DFT results

[OFR2] Ta2W2S7Te (P3m1): DOS within ~0.4 eV of EF = 0.414 states/eV per atom
[PBEsol] Sr4ZnCdSn4O2S12 (P-4), on the lattice of Sr4ZnCdGe4O2S12: second-order elastic constant C33 = 102.6 GPa, second-order elastic constant C44 = 15.54 GPa, VRH Poisson's ratio = 0.355, speed of sound (longitudinal, polycrystalline) = 4.491 km s⁻¹, polycrystalline transverse sound velocity = 2.127 km s⁻¹, θD from elastic constants = 250.6 K
[r2SCAN] RbTiBr3 (P63/mmc) (remark: doubtful: the k-mesh, or the interpolation on it, may be too coarse): maximum local spin moment = 1.103 μ_B
[PBEsol+DMFT] VPtS2Se2 (Pm): largest local d moment surviving at long times in the paramagnet = 1.018 μ_B, largest instantaneous d-electron local moment = 2.027 μ_B, quasiparticle mass enhancement factor m*/mb = 1.804
[MACE-MPA-0 (machine-learned potential)] Nb5Mn4Cu (P4/mmm): bulk modulus B = 188 GPa
[rMS-RPBEl] Pd4Ag2ZnHg (P4/mmm): calculated Eg = 0.00 eV
[TM] Ti3Nb (Pmmn), +2.25% [100]/[010] shear strain: DOS within ~0.2 eV of EF = 1.282 states/eV per atom
[optPBE-vdW] Ni2PdCuIn8 (P422): DOS within ~0.4 eV of EF = 0.475 states/eV per atom
[rev-vdW-DF2] IrAlCl6 (C2/m) (remark: doubtful): directional harmonic mean hole mass ⟨1/mh*⟩⁻¹ = 2.804 m_e
[r2SCAN] Co2Pd6Ni (Fmmm), +0.75% biaxial strain in the (001) plane: lattice constant a = 3.865 Å, b = 11.32 Å, c = 11.42 Å, density ρ = 10.83 g/cm^3, mean NN distance = 2.608 Å, distance from palladium to the closest atom in its first coordination shell = 2.605 Å
[PBEsol] Sn5Pb4Si3 (P3m1), at a pressure of 1 GPa: volume = 31.9 Å³/atom
[r2SCAN] NiRu3Co2 (Amm2): formation enthalpy = 0.16 eV atom⁻¹
[r2SCAN] CaIr2In2 (I4/mmm), +2% [001] uniaxial strain: lattice constant a = 4.378 Å, c = 11.35 Å, density ρ = 9.985 g/cm^3, mean NN distance = 2.727 Å, distance from iridium to the closest atom in its first coordination shell = 2.431 Å, longest Ir bond length in the first coordination shell = 2.725 Å
[HSE06] BaPb4Se5 (Immm): lattice constant a = 4.420 Å, b = 6.267 Å, c = 22.19 Å, density ρ = 7.353 g/cm^3, mean NN distance = 3.075 Å
[PBEsol] Na3VTe4 (R3m): lowest q = 0 optical phonon frequency ν_opt (minus sign if imaginary) = 53.99 1/cm
[PBEsol] GaBiSe2 (R-3m), lattice fixed to that of GaBiTe2: DOS within ~0.2 eV of EF = 0.020 states/eV per atom
[PET-OMat-S (machine-learned potential)] TiVB2 (P21/c): formation enthalpy = -0.82 eV atom⁻¹
[r2SCAN] MnAg3Se4 (I-42m), no spin (remark: doubtful: it includes the strain energy of another functional's geometry): E − EFM (FM-initialized reference) = 992.7 meV per Mn atom
[PBEsol] Ga3BN2Sb2 (Pm): density ρ = 6.179 g/cm^3, mean NN distance = 2.034 Å, lattice constant a = 5.121 Å, b = 2.818 Å, c = 9.183 Å, ∠(a, c) of the conventional cell = 94.49 °
[PBEsol] ZrHf2GeO8 (Cm), lattice fixed to that of ZrTi2GeO8: calculated minimum direct energy gap = 4.382 eV
[r2SCAN] CsCdGaP2 (C2/m): calculated minimum direct energy gap = 0.761 eV
[r2SCAN] Pd3Cu7 (C2/m), +2.4% [001] uniaxial strain, lateral dimensions fixed: mean NN distance = 2.565 Å, distance from copper to the closest atom in its first coordination shell = 2.549 Å, longest Cu bond length in the first coordination shell = 2.719 Å
[MACE-MPA-0 (machine-learned potential)] PtZn7Ni (Fmm2), lattice fixed to that of PtZn7Ag: GH = 21.00 GPa, modulus of elasticity (Hill average) = 57.02 GPa, VRH Poisson's ratio = 0.358, speed of sound (longitudinal, polycrystalline) = 3.280 km s⁻¹, polycrystalline transverse sound velocity = 1.545 km s⁻¹, θD from elastic constants = 210.3 K
[PBEsol] IrCo (Pm-3m) (remark: not the ground state): formation enthalpy = 0.27 eV atom⁻¹
[SevenNet-l3i5 (machine-learned potential)] IrCu3Al3 (R3m): volume = 13.7 Å³/atom
[rVV10] carbon dioxide (P42/mnm) (remark: doubtful: two programs disagree under rVV10): volume = 14.0 Å³/atom [experiment: CO2 (Pa-3): volume 14.82 Å³/atom (150 K, diffraction)]
[r2SCAN] AuInSnTe4 (I-4): directional harmonic mean hole mass ⟨1/mh*⟩⁻¹ = 0.140 m_e
[PET-OMat-S (machine-learned potential)] PdAuAg2Sn6 (P2), -0.8% [100] uniaxial strain (remark: doubtful: it relaxed to a cell whose proportions differ from the given one's by over 8%): energy difference ΔE with respect to the unstrained lattice = 0.116 meV/atom, uniaxial stress (tension positive) = -0.176 GPa
[N12] CaIn5O8 (F-43m): formation enthalpy = -1.70 eV atom⁻¹
[rSCAN] Mo2Ta2S5Te3 (P3m1) (remark: doubtful): magnetization M = 0.11 μB per atom
[PET-OMat-S (machine-learned potential)] CaHfN2 (R-3m), ordered P2/m structure: ΔE vs. R-3m order = 0.395 meV/atom
[r2SCAN] LaAuAl (P-6m2): volume = 24.3 Å³/atom